Simulation summary

Task: estimate the r2SCAN result for ScTi<sub>2</sub>Mn (P4/nmm, tetragonal).
Answer: ρ 4.36 g/cc, E<sub>hull</sub> (compound itself excluded from the hull) 4 meV atom⁻¹, E<sub>coh</sub> 4.21 eV per atom and density of states at the Fermi level 0.43 per eV per atom

Task: estimate the r2SCAN+U result for MgFe4O5 (C2/m).
Answer: mean atomic volume 10 Å^3/atom

Task: estimate the r2SCAN result for Y3TcO7 (C2221).
Answer: modulus of elasticity in shear 76 GPa and Young's modulus 197 GPa

Task: estimate the r2SCAN result for hexagonal MnPtGa.
Answer: max. atomic moment 4.03 Bohr magnetons, μ_0M_s 1.05 T and magnitude of the spin polarization at the Fermi level 2 %
When it is measured, the saturation moment per atom is 0.8767 μB (Ni2In type, powder, 4 K, VSM magnetometry).

Task: estimate the r2SCAN+rVV10 result for TaNbSb2 (C2/m).
Answer: enthalpy of formation -0.2 eV per atom

Task: estimate the r2SCAN+rVV10 result for Cs3Sb2Br9 (P-3m1).
Answer: bulk modulus B 16 GPa
In the lab, Cs3Sb2Br9 (P-3m1) shows a bulk modulus of 13.1 GPa (trigonal layered halide perovskite, powder, high-pressure synchrotron XRD).

Task: estimate the r2SCAN+U result for the (10-14) surface of Ni2FeOsO6 (R3) (remark: may be polar).
Answer: specific surface energy 1.5 J/m2

Q: What does r2SCAN+rVV10 give for AgPSe (Pnma)?
A: The ρ is 5.39 g/cc, the E<sub>hull</sub> (compound itself excluded from the hull) is 62 meV atom⁻¹, the E<sub>coh</sub> is 3.20 eV per atom and the density of states at the Fermi level is 0.14 per eV per atom.